Simulation summary

Formula; Symmetry; Case; measured; Functional; Calculated E_g [eV]
WSnO5; C2, #5; +3% uniaxial strain along [010]; -; M06-2X; 7.05
Os4Pd5; I4/mmm; -; -; PBEsol; 0.00
B7As3Sb4; R3, #146; -2.4% biaxial strain in the (0001) plane; -; HSEsol; 1.27
AgPtB; P-3m1; -1% uniaxial strain along [11-20]; -; HSE06; 0.00
C26H8F4N4S2; P2_1/c, #14; at 0.5 GPa; -; r2SCAN; 0.37
InSn2TaO6; Fm-3m; -; -; PBEsol; 1.86
α-Ti; P6_3/mmc, #194; -; band gap 0 eV (a metal, no gap); PBEsol; 0.00
Hf4N3; R-3m, #166; -; -; rev-vdW-DF2; 0.00
OsF2I2; Cmmm, #65; -; -; PBE0; 2.56
Zn4Cu3Ag; P4/mmm, #123; -1.5% uniaxial strain along [001]; -; r2SCAN; 0.00
AgGaSe2O8; C2/m; +3.6% uniaxial strain along [001], other dimensions held; -; HSE12s; 3.93
AlCo3; Pm-3m; spins parallel; -; r2SCAN+SOC; 0.00